In5Sb4As (R3m), -3% uniaxial strain along [0001] / DFT-PBEsol / volume: 32.9 Å³ per atom
ScAlN2 (P3m1) / DFT (r2SCAN) / static permittivity: 11.1
CaMgO2 (R-3m, #166) / DFT-PBE / volume: 11.8 Å³ per atom
Cs2Mn3CoF12 (R-3m) / DFT (r2SCAN) / net moment: 0.56 μB per atom
Hf2TiCN2 (Imm2, #44) / PET-OMAD-S (machine-learned potential) / volume: 11.0 Å³ per atom
MgZn3S3Te (P3m1, #156), ε_[11-20] = +3%, uniaxial / DFT-PBEsol (remark: without LO-TO splitting) / top optical phonon: 358 cm⁻¹
ordered Si0.5Ge0.5 (R-3m, #166) / PBE0@PBE / calculated smallest direct gap: 2.111 eV
yuanjiangite (AuSn) / MACE-MPA-0 (machine-learned potential) / volume: 23.8 Å³ per atom [observed: volume = 22.35 Å³/atom (diffraction)]
Sr2BiNbO6 (Pmm2, #25) / MS2 / mean electron mass: 1.84 electron masses
Sc6Al2CN (Fm-3m, #225) / PET-OMat-S (machine-learned potential) / lowest optical phonon at the zone centre (negative if imaginary): 109.2 cm⁻¹
spinel CdAl2O4 (Fd-3m) / DFT (r2SCAN) / mean electron mass: 0.33 electron masses
Ge2Si5C5 (Cm, #8) / GFN1-xTB (tight binding) / density of states within about 0.4 eV of the Fermi level: 0.152 states/eV per atom
ordered W0.5Mo0.5Se2, free-standing 2D crystal / hybrid DFT (HSE06) / electron affinity: 3.53 eV
TiHf3C3N (R3m), +1% biaxial strain in the (0001) plane / MACE-MPA-0 (machine-learned potential) / volume: 12.0 Å³ per atom
Hf2ZrCN2 (I4/mmm, #139), (001) biaxial strain, ε = -1.6% / revPBE / calculated band gap: 0.00 eV
TiSiP2O (Cc) / DFT-PBE / volume: 19.6 Å³ per atom